First-principles data

RhCu₃ [Cmmm, #65], +1.5% biaxial strain in the (001) plane | PET-OMAD-S (machine-learned potential) (remark: without LO-TO splitting) | highest-frequency Γ mode without LO–TO splitting 260 1/cm
B1 ScS, +2% biaxial strain in the (001) plane | DFT-LDA (remark: without LO-TO splitting) | highest-frequency Γ mode without LO–TO splitting 348 1/cm
Sb₂Te₃ [R3̄m, #166] | PBE+D3 (remark: without LO-TO splitting) | highest-frequency Γ mode without LO–TO splitting 162 1/cm [experiment: highest zone-centre phonon = 165 cm⁻¹ (rhombohedral, Raman spectroscopy)]
WMo2Si6 [C222], +1% uniaxial strain along [100] | DFT (PBEsol) (remark: without LO-TO splitting) | highest-frequency Γ mode without LO–TO splitting 423 1/cm
AlBNAs [R3m, #160], -0.75% biaxial strain in the (10-10) plane | PET-OMat-S (machine-learned potential) (remark: without LO-TO splitting) | highest-frequency Γ mode without LO–TO splitting 837 1/cm
GaAl₄As₅ [Cm, #8] | PET-MAD-S 1.6+D3(BJ) (machine-learned potential) (remark: without LO-TO splitting) | highest-frequency Γ mode without LO–TO splitting 378 1/cm
WNi2Al [Fm-3m], at 4 GPa | EAM (force field) (remark: without LO-TO splitting) | highest-frequency Γ mode without LO–TO splitting 297 1/cm
Al3P2As [P3m1], on the lattice of Ga3P2As | PBE+D3 (remark: without LO-TO splitting) | highest-frequency Γ mode without LO–TO splitting 436 1/cm
In₂TeSe, 2D form, +2.25% biaxial strain in its plane | DFT (PBE) (remark: without LO-TO splitting) | highest-frequency Γ mode without LO–TO splitting 200 1/cm
InGaN2 [P-4m2], +1% biaxial strain in the (001) plane | PET-OMAD-S (machine-learned potential) (remark: without LO-TO splitting) | highest-frequency Γ mode without LO–TO splitting 598 1/cm
Mo3S4Se2, sheet | DFT-LDA (remark: without LO-TO splitting) | highest-frequency Γ mode without LO–TO splitting 458 1/cm
Pb2GaNbO6 [Amm2] | DFT (PBEsol) (remark: without LO-TO splitting) | highest-frequency Γ mode without LO–TO splitting 702 1/cm
ThPd₂Si₂ [I4/mmm, #139] | DFT (r2SCAN) (remark: without LO-TO splitting) | highest-frequency Γ mode without LO–TO splitting 411 1/cm
Pd₄B₃ [C2/c, #15] | SevenNet-0 (machine-learned potential) (remark: without LO-TO splitting) | highest-frequency Γ mode without LO–TO splitting 537 1/cm
TlAlSSe [P4/mmm, #123] | PET-OMat-S (machine-learned potential) (remark: without LO-TO splitting) | highest-frequency Γ mode without LO–TO splitting 191 1/cm
L12 PtCu₃, on the lattice of PtNi3 | DFT (PBE) (remark: without LO-TO splitting) | highest-frequency Γ mode without LO–TO splitting 257 1/cm
BaPd₂Sb₂ [P4/mmm, #123], on the lattice of BaPd2As2 | PET-OMat-S (machine-learned potential) (remark: doubtful: it relaxed to a cell whose proportions differ from the given one's by over 8%; without LO-TO splitting) | highest-frequency Γ mode without LO–TO splitting 221 1/cm
BN [P6̄m2, #187] | vdW-DF2 (remark: without LO-TO splitting) | highest-frequency Γ mode without LO–TO splitting 1302 1/cm [experiment: BN (hexagonal, AA' stacking, P63/mmc): highest zone-centre phonon = 1367 cm⁻¹ (infrared spectroscopy)]
fluorite MgF₂ [Fm3̄m, #225] | DFT (PBE) (remark: without LO-TO splitting) | highest-frequency Γ mode without LO–TO splitting 385 1/cm [experiment: MgF2 (P42/mnm): highest zone-centre phonon = 515 cm⁻¹ (polarized Raman scattering at room temperature)]
Cs₂HF [R3̄m, #166], +2.4% uniaxial strain along [0001] | DFT-LDA (remark: doubtful; without LO-TO splitting) | highest-frequency Γ mode without LO–TO splitting 638 1/cm
CuPt-ordered GaAlAs2 [R3m] | GFN1-xTB (tight binding) (remark: without LO-TO splitting) | highest-frequency Γ mode without LO–TO splitting 322 1/cm
Ca₂OsO₄ [Cmce, #64] | MACE-MPA-0 (machine-learned potential) (remark: without LO-TO splitting) | highest-frequency Γ mode without LO–TO splitting 711 1/cm
Co₂PGe [P6̄m2, #187] | PET-OMat-S (machine-learned potential) (remark: without LO-TO splitting) | highest-frequency Γ mode without LO–TO splitting 326 1/cm
YScN2 [C2/m], +0.8% uniaxial strain along [100] | DFT (PBEsol) (remark: without LO-TO splitting) | highest-frequency Γ mode without LO–TO splitting 607 1/cm
CaMgAsI [Pmm2] | WC (remark: without LO-TO splitting) | highest-frequency Γ mode without LO–TO splitting 343 1/cm
HfSiC₂ [P3m1, #156] | PET-OMat-S+D3(BJ) (machine-learned potential) (remark: without LO-TO splitting) | highest-frequency Γ mode without LO–TO splitting 878 1/cm
ZnTiIr₂ [Fm3̄m, #225], -2.4% biaxial strain in the (111) plane | DFT-LDA (remark: without LO-TO splitting) | highest-frequency Γ mode without LO–TO splitting 278 1/cm
lonsdaleite Si | DFT (PBEsol) (remark: without LO-TO splitting) | highest-frequency Γ mode without LO–TO splitting 504 1/cm [experiment: highest zone-centre phonon = 516 cm⁻¹ (4-layer polytype, powder, Raman at room temperature)]
ScBi₂AlO₆ [P6̄m2, #187] | DFT-LDA (remark: without LO-TO splitting) | highest-frequency Γ mode without LO–TO splitting 804 1/cm
rock-salt AlN, +3.6% shear strain between [001] and [110] | DFT (PBEsol) (remark: doubtful: differences from other cells or methods may come from unequal k-meshes, smearings or other settings; without LO-TO splitting) | highest-frequency Γ mode without LO–TO splitting 468 1/cm [experiment: AlN (F-43m): highest zone-centre phonon = 646 cm⁻¹ (film, infrared spectroscopic ellipsometry)]
C [Fd-3m], +3% biaxial strain in the (001) plane | GFN1-xTB (tight binding) (remark: without LO-TO splitting) | highest-frequency Γ mode without LO–TO splitting 1271 1/cm [experiment: unstrained C (diamond, Fd-3m): highest zone-centre phonon = 1332 cm⁻¹ (single crystal, T2g, Raman)]
FePI [Pmn2₁, #31], on the lattice of FeAsI | DFT (PBEsol) (remark: without LO-TO splitting) | highest-frequency Γ mode without LO–TO splitting 357 1/cm